First-principles data

When Ti8ON3(310) surface in Cmmm is calculated with DFT (r2SCAN), the WF is 3.9 eV.

When hexagonal Laves phase MgIr2(10-10) surface is calculated with DFT (r2SCAN), the surface energy σ is 2.0 J m-2.

When SrLaZnRuO6 in Pc is calculated with DFT (r2SCAN), the 1/α at 30.4 nm (TDDFT) is 15.6 nm, the 1/α at 58.4 nm (TDDFT) is 7.8 nm, the TDDFT reflectance at 30.4 nm is 1.88 % and the TDDFT reflectance at 58.4 nm is 7.6 %.

When rock-salt calcium sulphide in Fm-3m is calculated with r2SCAN+rVV10, the shear modulus G is 44 GPa and the modulus of elasticity is 108 GPa.

We ran Boltzmann equation in r2SCAN+rVV10 on Ba2SmInSe5 in Cmc21 and found that its off-diagonal share of the lattice thermal conductivity at 300 K from r2SCAN Boltzmann transport is 7.22 %, its anisotropy factor κ_lat(max)/κ_lat(min) at T = 300 K from the BTE with the r2SCAN meta-GGA is 3.34, its lattice thermal conductivity along the least conductive direction at 300 K (BTE, r2SCAN) is 0.89 W/(m K), its mean relative phonon linewidth at 300 K (BTE, r2SCAN) is 1.43 %, its Tr(κL)/3 at 300 K from DFT (r2SCAN) and the Boltzmann transport equation is 1.69 W/(m K) and its average lattice thermal conductivity at 300 K for a grain size of 20 nm (r2SCAN+rVV10) is 0.880 W/(m K).

When Fe2SnS4 in Pnma is calculated with hybrid DFT (HSE06), the calculated band gap is 2.1 eV.

We ran the Boltzmann equation for a metal (on r2SCAN's electron-phonon coupling, with PBEsol's spin-orbit correction) on Ta4MoC4 in P3m1 (spin-orbit: if heavy) and found that its resistivity due to electron-phonon scattering at 300 K is 39.63 μΩ-cm, its electrical resistivity due to phonon scattering at 300 K in the direction of highest conductivity (r²SCAN plus any spin-orbit coupling correction) is 36.14 μΩ-cm, its resistivity along the most resistive direction divided by that along the least resistive (r²SCAN, any spin-orbit correction included) is 1.15, its electron λ_mfp (300 K, r2SCAN, any SOC correction applied) is 2.8 nm, its electron transport relaxation time τtr at 300 K (Drude model, r2SCAN, incl. any SOC correction) is 4.6 fs and its electrical resistivity of a square nanowire 8 nm wide at 300 K (r2SCAN, with any SOC correction) is 47.9 μΩ-cm.

When Sc5As2Se4 in C2/m is calculated with DFT (r2SCAN), the lowest principal value of ρe-ph at 300 K from the r2SCAN functional is 23.74 μΩ-cm.

We ran AMSET without the carriers' screening of phonons (r2SCAN's bands fitted to HSE06's, with spin-orbit coupling) on KAs in P212121 and found that its hole mobility at 600 K (AMSET) is 3 cm² V⁻¹ s⁻¹, its (S²σ)_max for hole doping (AMSET, T = 600 K) is 2.8 μW/(cm K²), its thermoelectric power from AMSET for 10¹⁹ holes/cm³ at 600 K is 439 μV/K, its figure of merit zT at 600 K and optimal hole doping, using an assumed value of κl is 0.15, its μh (AMSET, 600 K, second-best axis) is 1 cm² V⁻¹ s⁻¹ and its 1/τ_POP (holes, pure crystal, 600 K) is 460.5 per ps.

We ran DFT (r2SCAN) on Ti2Si in I4/mcm and found that its enthalpy of formation is -0.7 eV per atom.

We ran DFT (r2SCAN) on Hf3TaRu4 in P4/mmm and found that its enthalpy of formation is -0.7 eV per atom.

When NpIrSn in Amm2 is calculated with time-dependent r2SCAN, the energy of the dominant peak in the electron energy-loss spectrum from time-dependent DFT is 16.4 eV.

We ran Boltzmann equation in r2SCAN on Y2CuGe4O12 in P-1 (remark: without scattering by spins) and found that its anisotropy factor κ_lat(max)/κ_lat(min) at T = 300 K from the BTE with the r2SCAN meta-GGA is 1.45, its lattice thermal conductivity along the least conductive direction at 300 K (BTE, r2SCAN) is 3.26 W/(m K) and its average lattice thermal conductivity at 300 K (r2SCAN) is 4.07 W/(m K).

We ran DFT (r2SCAN) on LuCo3Be2 in P6/mmm and found that its net magnetization is 0.6 μB/atom.

When CuInTe2 in I-42d is calculated with r2SCAN+rVV10, the cell volume per atom is 30 Å³ per atom. In the lab, CuInTe2 (I-42d) shows a volume of 29.33 Å³/atom (diffraction).

We ran r2SCAN, with independent particles on CuPdO2 in Pmmm and found that its optical constant k of the film at 365 nm is 1.02 and its film n at 365 nm is 2.38.

When Mn2CoSn3 in Cmmm is calculated with DFT (PBEsol), the average phonon-limited current spin polarization is 77 %, the maximum spin polarization of the phonon-limited current over all directions is 88 %, the magnitude of the mean spin polarization P of the phonon-limited conductivity is 77 % and the phonon-limited resistivity along the most conductive direction at 300 K is 6.32 μΩ-cm.

When HfTiSb in Pnma is calculated with r2SCAN, for the best-conducting or the mean polarisation (remark: above a zero of ε1 at 0.51 eV that is too damped to count), the lowest plasmon resonance energy (max-conductivity or avg. polarization) is 18.55 eV.

We ran r2SCAN+rVV10 on Si2TeS in Pm and found that its enthalpy of formation is 0.1 eV per atom.

We ran self-consistent phonons (a learned potential corrected by r2SCAN+rVV10, on DFT's structure as the potential relaxed it when warm) on Mg2CdS3 in Fdd2 and found that its onset temperature of phonon stability (SCPH, ML potential corrected to r²SCAN) is 0.0 K, its SCPH anharmonicity σ at T = 300 K excluding zero-point fluctuations (interatomic potential corrected to the r2SCAN level) is 0.23, its static ω of the softest cell-doubling phonon (T = 300 K, SCPH, r²SCAN-corrected ML potential) is 24 1/cm, its static-limit frequency of the softest q = 0 optical phonon at 300 K from SCPH with a machine-learned force field corrected to r²SCAN is 41 1/cm, its lowest optical ω_static(Γ), if polar (SCPH, 300 K, r2SCAN-corrected MLP) is 41 1/cm and its lowest static mode wavenumber in the superlattice at 300 K from SCPH using an r2SCAN-corrected machine-learned force field is 24 1/cm.

When La2NiN3 in Immm is calculated with DFT (r2SCAN), the enthalpy of formation is -1.0 eV per atom.

When Cu2GaAlSeS3 in P1 is calculated with DFT (r2SCAN), the cell volume per atom is 19 Å³ per atom.

When LiBaSb in P63/mmc (temperature: 300, mass of: Sb, mass: 31.0) is calculated with Boltzmann equation in r2SCAN, with Sb's mass set to 31, the share of κ_lat due to interband phonon tunnelling at 300 K (r2SCAN, Boltzmann equation, mass substitution on one element) is 1.41 %, the r2SCAN BTE 4ph share of heat-carrying phonon scattering at T = 300 K with mass substitution on one element is 10.0 %, the Λ50 at 300 K (phonon BTE, r2SCAN, mass of one element changed) is 73.4 nm, the lattice thermal conductivity along the a axis at 300 K from the Boltzmann transport equation in r2SCAN with the atomic mass of one element changed is 4.07 W/(m K), the b-axis lattice thermal conductivity at 300 K (BTE, r2SCAN) with the atomic mass of one element changed is 4.07 W/(m K) and the κL along c at 300 K (r2SCAN BTE, mass of one atomic species changed) is 3.07 W/(m K).

When MgSc2S3 in P-3m1 is calculated with linear response in PBEsol, the EPC constant λ is 0.46.

When La2Rh3Bi2 in I213 is calculated with r2SCAN+rVV10, the K0 is 75 GPa.

When LaPd2Si2 in C2/c is calculated with DFT (r2SCAN), the density is 7.03 g cm⁻³, the energy above the convex hull of competing phases is 63 meV atom⁻¹, the cohesive energy is 5.19 eV per atom and the electronic DOS g(EF) is 0.51 per eV per atom.

When ScNb3C4 in Cmmm is calculated with DFT (r2SCAN), the enthalpy of formation is -0.7 eV per atom.

When wurtzite-stannite Cu2HgSiS4(230) surface is calculated with r2SCAN+rVV10 (remark: perhaps lowered by a distortion), the surface energy σ is 0.5 J m-2.

When La3Cu3Bi4 in I-43d is calculated with DFT (r2SCAN), the hydrostatic piezoelectric strain constant is 0.0 pC/N, the maximum shear piezoelectric coefficient is 8.1 pC/N and the maximum thickness-shear mode (TSM) coupling k² is 1.0 %.

We ran Meep, on r2SCAN on BiPd2O4 in P-1 (gap: HSE06, wavelength: 193, period: 100, width: 30, height: 150) and found that its ER of the wire-grid polarizer (WGP) at 193 nm is 21.4 dB and its pass-axis transmittance of the wire grid at 193 nm is 28 %.

When Pd2SeS in P-4m2 is calculated with r2SCAN+rVV10, the enthalpy of formation is -0.4 eV per atom.

When Li2Ca2Ge5O13 in P-1 is calculated with DFT (r2SCAN), the density is 3.78 g cm⁻³, the energy above the convex hull of competing phases is 44 meV atom⁻¹ and the cohesive energy is 5.09 eV per atom.